Calculated properties

- LaBiS3 (space group P3m1): HSE06@PBE calculated band gap 2.29 eV
- Zr2SnGeO8 (space group Immm): HSE06@PBE calculated band gap 3.80 eV
- rhombohedral RbKH2 (space group R-3m): HSE06+D3(BJ) calculated band gap 4.16 eV
- AuCu3Sn4 (space group P-3m1): GGA-PBEsol calculated band gap 0.00 eV
- tetragonal SrSbSe2F (space group P4/nmm), 2D sheet, 2L: PBEsol+D3(BJ) calculated band gap 0.00 eV
- rhombohedral SiGe (space group R-3m): HSE06@PBE calculated band gap 0.97 eV [experimental value: Si0.5Ge0.5 (alloy, amorphous): optical gap = 1.43 eV (film, hydrogenated a-Si,Ge:H, about 50 at.% Ge, magnetron sputtered, Tauc plot)]
- Pb9Cd3SeS5Te6 (space group Cm): HSE06@PBE calculated band gap 0.97 eV
- HfWC, (11-20)-oriented slab, ~8 Å thick, outermost Hf replaced by Nb: GGA-PBEsol calculated band gap 0.00 eV
- cubic MgAgSb (space group F-43m): PBE+D3(BJ) calculated band gap 0.00 eV [experimental value: MgAgSb (I-4c2): band gap = 0.16 eV (estimate from experiment)]
- trigonal InGa2AlSb4 (space group P3m1), (11-20) surface plane, 8.8 Å thick: GGA-PBEsol calculated band gap 0.93 eV
- alpha-KHF2, (100) surface plane, 5.6 Å thick: PBE0@PBE calculated band gap 9.81 eV
- rhombohedral B2NP (space group R3m): HSE06@PBE calculated band gap 1.02 eV
- orthorhombic CaMgSi (space group Pnma), (010) surface plane, 11.0 Å thick: r²SCAN calculated band gap 0.34 eV [experimental value: bulk CaMgSi (Pnma): band gap = 0.26 eV (photoemission)]
- monoclinic SnGeSe4 (space group P2/m): revPBE+D3(BJ) calculated band gap 0.00 eV
- rutile TiO2 (space group P42/mnm): LDA calculated band gap 1.85 eV [experimental value: band gap = 3.1 eV (rutile, nominal reported gap)]
- trigonal MgGeN2 (space group P3m1), (11-20) surface plane, 4.9 Å thick: r2SCAN+D3(BJ) calculated band gap 1.22 eV [experimental value: MgGeN2 (Pna21): band gap = 4.28 eV (film, optical transmittance)]
- CaPbF4 (space group P21/m), (010) surface, 5.6 Å film: PBEsol+D3 calculated band gap 4.64 eV
- rhombohedral TaNbC2 (space group R-3m), (11-20) surface plane, 9.4 Å thick: r²SCAN calculated band gap 0.00 eV
- SnSSe (space group P-3m1), sheet, 3 layers: PBE+D3(BJ) calculated band gap 0.89 eV [experimental value: SnSSe (alloy, P-3m1): band gap = 1.59 eV (nanostructure, diffuse reflectance)]
- Na3LiC2O6 (space group Cm): r²SCAN calculated band gap 4.42 eV
- Sb3GaSeS3Te2, sheet: BLYP calculated band gap 0.42 eV
- Mg4ZnO5, (100)-oriented slab, roughly 13 Å in thickness, corresponding to a {211} face of the cubic parent: GGA-PBEsol calculated band gap 0.19 eV
- triclinic Zr2TaWC4 (space group P-1): rSCAN calculated band gap 0.00 eV
- trigonal Sc6GaB2Al3N12 (space group P31m): GGA-PBEsol calculated band gap 2.24 eV
- tetragonal WMoN (space group I-4m2), (100) surface plane, 6.3 Å thick: r²SCAN calculated band gap 0.00 eV
- wurtzite AlAs, (11-20) surface plane, 6.0 Å thick: GGA-PBE calculated band gap 0.99 eV [experimental value: bulk AlAs (cubic, F-43m): band gap = 2.16 eV (indirect)]
- tetragonal In3AsP2 (space group P4mm): r²SCAN calculated band gap 0.00 eV
- monoclinic SnSiS2Se2 (space group Pm), 2D sheet, 1L nanosheet: HSE calculated band gap 0.87 eV
- trigonal Zn3SSe2 (space group P3m1), (11-20) surface plane, 8.0 Å thick: PBEsol+D3(BJ) calculated band gap 2.24 eV
- monoclinic Si3GeO8 (space group C2): HSE calculated band gap 6.56 eV
- orthorhombic ScSbGa2YN5 (space group Imm2): HSE calculated band gap 0.00 eV
- rhombohedral BiSbS3 (space group R3m), 2D sheet, 1L nanosheet: HSE calculated band gap 1.44 eV